[r²SCAN] AgCsC2 (space group No. 131): volume per atom = 30 A^3/atom
[HSE] AlAgPtRh (space group No. 216): volume per atom = 15 A^3/atom
[LAK] rock-salt tantalum monocarbide, -3.6% isotropic strain within the (111) plane: volume per atom = 11 A^3/atom; vs experiment: unstrained TaC (Fm-3m): volume 11.04 Å³/atom (diffraction)
[PET-MAD-S 1.6+D3(BJ) (machine-learned potential)] C19H14F6N2 (space group No. 2), at 1 GPa: volume per atom = 9 A^3/atom; vs experiment: C19H14F6N2 (P-1) at ambient pressure: volume 10.38 Å³/atom (90 K, diffraction)
[revTPSS] LiRa2ReO6 (space group Fm-3m): volume per atom = 14 A^3/atom
[MACE-MPA-0 (machine-learned potential)] Cu2Sr2SiGe5 (space group No. 38): volume per atom = 20 A^3/atom
[HSE] Zn6STe5 (space group P3m1), +1.5% biaxial strain in the (10-10) plane: volume per atom = 28 A^3/atom
[SCAN+rVV10] AgSeO3 (space group No. 12): volume per atom = 15 A^3/atom
[OFR2] ZnPd3Y2Si4 (space group No. 115), -2% isotropic strain within the (001) plane: volume per atom = 17 A^3/atom
[MACE-MPA-0 (machine-learned potential)] CoWTaTi (space group No. 216): volume per atom = 15 A^3/atom
[SG4] Mg5PbSe4Te2 (space group No. 156): volume per atom = 30 A^3/atom
[MACE-MPA-0+D3(BJ) (machine-learned potential)] NbSrNO2 (space group No. 46), at 10 GPa: volume per atom = 13 A^3/atom
[r2SCAN+D3(BJ)] C4H8N2S2 (space group No. 15), at 4 GPa: volume per atom = 8 A^3/atom; vs experiment: C4H8N2S2 (C2/c) at ambient pressure: volume 9.57 Å³/atom (273 K, diffraction)
[SOGGA11] NbTiC (space group No. 156), ordered, space group P3m1, 50% unlike pairs: volume per atom = 14 A^3/atom
[GGA-PBEsol] Hf2CAs (space group No. 194), +2% isotropic strain within the (0001) plane: volume per atom = 16 A^3/atom
[GGA-PBEsol] Hg2SeTe (space group No. 59): volume per atom = 25 A^3/atom
[GAM] Sn2In5 (space group No. 12): volume per atom = 27 A^3/atom
[GGA-PBEsol] TiHfP (space group No. 189), uniaxial strain ε = -1% along [11-20]: volume per atom = 16 A^3/atom
[GGA-PBEsol] AgZnNbO4 (space group I-4): volume per atom = 16 A^3/atom
[r²SCAN] beryllia (space group No. 225): volume per atom = 6 A^3/atom; vs experiment: BeO (P63mc): volume 6.90 Å³/atom (diffraction)
[GGA-PBEsol] Ir2Np (space group No. 166): volume per atom = 17 A^3/atom; vs experiment: Ir2Np (Fd-3m): volume 17.46 Å³/atom (diffraction)
[HSE] stannite ZnCu2SiTe4 (space group No. 121): volume per atom = 27 A^3/atom
[PET-OMat-S (machine-learned potential)] ErAlSi2 (space group P-3m1): volume per atom = 19 A^3/atom
[GGA-PBEsol] InCdRbI4Br2 (space group No. 5): volume per atom = 41 A^3/atom